DFT results

Hf1 O2 (Pbcn, no. 60), at 6 GPa
functional: PBE
atomic volume: 12.1 Å3/atom
experimental value: Hf1 O2 (P21/c) at ambient pressure: volume = 11.53 Å³/atom (diffraction)

In2 S3 Sb2 Se1 Te2, two-dimensional crystal, cell parameters taken from Bi₂Sb₂S₃Te₂Se
functional: GLLB-SC
calculated minimum direct band gap: 1.628 eV

A15 Mo3Ga (Pm-3n), +1.5% uniaxial strain along [001]
functional: revPBE
average DOS within approximately ±0.2 eV of the Fermi level: 0.456 states/eV per atom

rhombohedral AlF₃
functional: revPBE
effective mass of electrons: 0.55 mₑ

F1 Gd1 O1 (Fddd, no. 70)
functional: PBE+U
magnetization M: 0.00 Bohr magnetons per atom

bismoclite (BiOCl) (P4/nmm, no. 129)
functional: SevenNet-0 (machine-learned potential)
formation energy: -1.33 eV per atom
experimental value: formation enthalpy = -365.3 kJ/mol (E0_1 type, 298 K)

Ge1 N2 Sn1 (Ima2, no. 46), biaxial ε_∥ = -0.5%, (001) plane
functional: PBE+D3
remark: doubtful: the differences between the cells may be largely numerical noise or rounding
effective mass of electrons: 0.26 mₑ

gamma-WO₃, (001) plane strained biaxially by +1.6%, remaining dimensions unchanged
functional: PBEsol
⟨d_NN⟩: 1.811 Å
shortest W–X distance (X in the first shell): 1.801 Å
longest W bond length in the first coordination shell: 2.088 Å